Computed values

| crystal | symmetry | system | theory | computed E_g [eV] | lab value |
|---|---|---|---|---|---|
| Cr2IrNb4Rh | P4/mmm | SL with (m, n) = (2, 2) | PBEsol | 0.00 | - |
| IrSeSn | P21/c | - | M08-HX | 3.02 | - |
| Al2CuRu | P4/mmm | SL with (m, n) = (2, 2) | r²SCAN | 0.00 | - |
| Br2Ge | P-3m1 | - | LDA+SOC | 1.95 | - |
| hcp Ni | P63/mmc | - | SOGGA | 0.00 | Ni (Fm-3m): band gap 0 eV (a metal, no gap) |
| ordered SnZn0.5Cd0.5Te2 | P3m1 | SL with (m, n) = (2, 2) | sX-LDA | 0.22 | - |
| HfMoN2V2 | Imm2 | - | PBEsol+DMFT | 0.00 | - |
| NiPtGe4 | P21212 | 2 + 2 superlattice | HSE06 | 0.00 | - |
| MgN3SbZn | Cm | SL with (m, n) = (1, 1) | HSE06 | 2.12 | - |
| alpha-cristobalite GeO2 | P41212 | - | SG4 | 3.50 | GeO2 (rutile, P42/mnm): band gap 4.68 eV |
| GaMgZn2 | C2/m | - | r2SCAN-L | 0.00 | - |
| ordered VCuAl0.5In0.5 | P4/nmm | SL with (m, n) = (2, 2) | r²SCAN | 0.00 | - |
| Ge2NiSnSr | I4mm | - | TM | 0.00 | - |
| BiBr2O2Sm | P4mm | SL with (m, n) = (1, 1) | r2SCAN+D3(BJ) | 0.19 | - |
| alpha-Ti | - | - | HSE06 | 0.00 | band gap 0 eV (a metal, no gap) |
| ordered NiZr0.5Ti0.5 | Pm | SL with (m, n) = (3, 3) | PBEsol | 0.00 | - |
| ZrTiNb4Cd2 | P-4m2 | 1 + 1 superlattice | HSE06 | 0.00 | - |
| xenotime-type AsDyO4 | - | - | r²SCAN | 0.71 | - |
| ordered SrSi0.5Ge0.5O3 | P4/mmm | SL with (m, n) = (1, 1) | HSE06 | 2.96 | - |
| MgAuB4 | P6/mmm | 2 + 2 superlattice | AM05 | 0.00 | - |
| MnS2 | P63/mmc | - | optB88-vdW | 0.00 | MnS2 (Pa-3): band gap 2.0 eV (approximate value quoted from Zhou et al.) |
| ordered TaTeSe1.5S1.5 | C2 | SL with (m, n) = (2, 2) | HSE06 | 0.00 | - |
| M-fergusonite LuNbO4 | - | - | DD-RSH-CAM | 6.39 | - |
| Li2RbTe2Tl | P4mm | - | HSE06 | 2.08 | - |
| CNNbZr | Pmma | - | HSE03+SOC | 0.00 | - |
| NbS2 | R-3m | - | LDA | 0.00 | NbS2 (2H, P63/mmc): band gap 0 eV (a metal, no gap) |
| monoclinic CoGe | - | - | LDA | 0.00 | CoGe (P213): band gap 0 eV (metallic, no gap) |
| AlInSe3 | R3m | - | HSE06+D3(BJ) | 1.85 | - |
| Pd3S | Cmcm | - | HSE06 | 0.00 | - |
| AgRuW2 | P4/mmm | - | HSEsol | 0.00 | - |
| ordered ScAgCuIn0.5Ga0.5 | P-4m2 | SL with (m, n) = (3, 3) | HSE06 | 0.00 | - |
| ordered EuZn2Si1.5Ge0.5 | Amm2 | - | r²SCAN | 0.00 | - |